Simulation summary

DFT-r2SCAN predicts that Mg6O5(O2) (P4/mmm) has an atomic volume of 9.6 Å^3/atom.
r2SCAN+rVV10 gives Zn2FeRu(P2O7)2 (P-1) an atomic volume of 11.0 Å^3/atom.
DFT-r2SCAN predicts that Tm3AsSe2 (Immm) has an atomic volume of 22.8 Å^3/atom.
DFT-r2SCAN predicts that Sb2(TeO6)(SO4)2 (R-3) has an atomic volume of 12.4 Å^3/atom.
DFT-r2SCAN gives LiCuAl (P-3m1) an atomic volume of 13.5 Å^3/atom.
r2SCAN+rVV10 predicts that α-CdSO4 has an atomic volume of 12.0 Å^3/atom. In the lab, CdSO4 (Pmn21) shows a volume of 12.12 Å³/atom (diffraction).
r2SCANh predicts that Zn2ScTi2TaO10 (Pbcm) has an atomic volume of 12.0 Å^3/atom.
DFT-r2SCAN predicts that BeGa2SnAs4 (Pmn2_1) has an atomic volume of 22.5 Å^3/atom.
DFT-r2SCAN gives YThCo10 (P6/mmm) an atomic volume of 14.0 Å^3/atom.
r2SCAN+rVV10 gives Ga5Se7 (R-3) an atomic volume of 24.7 Å^3/atom.
r2SCAN+rVV10 predicts that Ca5Ag4Mg5F24 (P2_1/c) has an atomic volume of 12.3 Å^3/atom.
rev-vdW-DF2 predicts that Bi2SeS2 (P321) has an atomic volume of 28.4 Å^3/atom.